Compound; Space group; Case; Functional; Remark; Result; observed
SnBr₂; P3̄m1; -; BEEF-vdW; -; "elastic tensor component C33 14.20 GPa; elastic tensor component C44 3.98 GPa; ν (Hill average) 0.297"; -
Mn₂Fe₂Ni₃; R3m; -; PBEsol+DMFT; -; "maximum long-time d-shell magnetic moment in the paramagnetic phase 1.701 Bohr magnetons; largest unscreened (instantaneous) d-shell local moment 2.554 Bohr magnetons; mass enhancement m*/m 2.442"; -
Zr₅TaRu₈Ga₂; P2/m; +1.6% (100) biaxial strain; HSE06; -; "DOS within ~0.4 eV of EF 0.233 states/eV per atom; strain-induced change in total energy 9.087 meV/atom; mean in-plane stress σ∥ (positive = tensile) 5.541 GPa"; -
ordered Hf₀.₅Zr₀.₅VN₂; R3m; -; PET-OMat-S (machine-learned potential); -; lowest optical phonon frequency at Γ (imaginary shown as negative) 101.1 cm^-1; -
CrFCl₂; Immm; +2% (001) biaxial strain; r2SCAN+rVV10+SOC; -; magnetic moment per atom 0.7 Bohr magnetons per atom; -
Y₂HfN₂S₂; I4/mmm; with the lattice vectors of La₂HfN₂S₂; HSE06; -; calculated direct band gap 1.885 eV; -
BeAs₂; C2/c; -0.8% (001) biaxial strain; HSE06; -; calculated electronic band gap 1.0 eV; -
ordered Ti₃Te₀.₅S₀.₅; Amm2; Amm2 ordering, 67% unlike pairs; r2SCAN; -; formation energy per atom -0.6 eV per atom; -
anti-CdI2-type CTa₂; -; -; r2SCAN; -; "lattice parameter a 3.113 Å; unit cell dimension c 4.947 Å; crystallographic density Dx 14.95 g/cm³; mean distance to the closest neighbouring atom 2.192 Å; smallest first-neighbour distance of tantalum 2.192 Å; maximum distance from Ta to its first-shell neighbors 2.192 Å"; a = 3.103, c = 4.938 Å (experimental value quoted from Bowman), density = 15.1 g/cm³ (298 K)
Cs2BaSrTe2F2; P4mm; at 4.5 GPa; HSE06; -; calculated direct band gap 1.841 eV; -
V₅Ru₄Pt; P4/mmm; -; PET-OMat-S (machine-learned potential); -; "elastic tensor component C11 206.8 GPa; elastic tensor component C12 278.8 GPa; elastic tensor component C13 176.4 GPa; elastic tensor component C33 316.7 GPa; elastic tensor component C44 79.42 GPa"; -
In2Ga3P4As; Cm; +2% uniaxial strain along [100], other dimensions held; HSE06; -; calculated electronic band gap 1.5 eV; -
ordered Zr₀.₇₅Ti₀.₂₅Se₂; P4̄3m; -; PBEsol; doubtful: the gap is so narrow that the bands may be inverted; electron effective mass 0.39 m_0; -
WP; I4₁md; -; MS1; -; atomic volume 14 A^3/atom; WP (Pnma): volume = 14.39 Å³/atom (diffraction)
1T-TiSe₂; -; optimized at 4 GPa from an initial P3̄c1 cell; GAM; doubtful: it includes the strain energy of another functional's geometry; enthalpy relative to the R3̄m phase -25.07 meV/atom; -
C9Fe3O9Te2; P-1; at 1.5 GPa; HSE06; -; electron effective mass 3.66 m_0; -
CrV2WN4; P-6m2; P-6m2 order with 18% unlike pairs; SevenNet-0 (machine-learned potential); -; atomic volume 9 A^3/atom; -
C₄H₄Br₂; P1̄; with the lattice vectors of C₄H₄I₂; rVV10; -; mh* (harmonic average over directions) 3.755 m_0; -
Mg₂Pd₅Ag₃Au₂; Cm; pressurized to 2.5 GPa; TM; -; DOS within ~0.4 eV of EF 0.363 states/eV per atom; -
MgFeSn; P4/nmm; parallel spins; PBEsol; -; atomic volume 18 A^3/atom; -
C₂H₆Cd; P2₁/c; pressurized to 4 GPa; r2SCAN+D4+SOC; -; atomic volume 8 A^3/atom; C2H6Cd (P21/c) at ambient pressure: volume = 11.16 Å³/atom (150 K, diffraction)
CAsF₅N₂OTe₂; P2₁/c; -; r2SCAN+rVV10; doubtful; mh* (harmonic average over directions) 3.166 m_0; -
TiRhCo₂; P4/mmm; -; SevenNet-l3i5 (machine-learned potential); -; atomic volume 13 A^3/atom; -
MoS₃; Pnma; -; rev-vdW-DF2; -; atomic volume 24 A^3/atom; -